| Crystal | Symmetry | Case | lab value | Theory | Remark | Result |
|---|---|---|---|---|---|---|
| WMoS4 | P-6m2 | - | WMoS4 (alloy, P63/mmc): band gap 1.4 eV (photoluminescence at ambient conditions) | GW (G0W0 from PBE) | - | computed VBM–CBM gap 1.27 eV |
| Sr2HfTiO6 | I4/m | -1.5% biaxial strain in the (001) plane | - | DFT (PBEsol) | - | strain energy 6.054 meV/atom; direction-averaged in-plane stress σip (positive for tension) -4.937 GPa |
| CuIn2SnO6 | P-6m2 | - | - | DFT (PBEsol) | - | magnetic moment per atom 0.10 μ_B/atom |
| brucite-type H2CdO2 | - | -0.8% biaxial strain in the (0001) plane | - | PBE+D3(BJ) | - | static dielectric constant ε0 7.9 |
| K2NiF4-type Sr2MnO4 | - | +3.38% shear strain between [100] and [001] | - | DFT (PBE) | doubtful | hole effective mass (harmonic mean over directions) 1.860 m_0 |
| AuIn | P3m1 | - | - | PW91 | - | density of electronic states g(E) within roughly 0.2 eV on either side of the Fermi level 0.415 states/eV per atom; Fermi velocity averaged over the Fermi surface 8.356 10⁵ m/s |
| FeV4TaO12 | Cmmm | - | - | PET-OMat-S (machine-learned potential) | not the ground state | modulus of rigidity (Hill average) 101.2 GPa; E_Hill 262.6 GPa; ν (Hill average) 0.298; polycrystalline P-wave velocity 8.029 km/s; S-wave velocity of the polycrystalline material 4.306 km/s; θD from elastic constants 649.8 K |
| BaCaTi2O6 | P4/mmm | - | - | DFT (PBE) | - | ρ 4.974 g/cm3; nearest-neighbor distance averaged over all atoms 2.118 Å; length of lattice vector a 3.952 Å; cell length c 7.890 Å; average nearest-neighbor distance at the 12-coordinate Ba site 2.843 Å |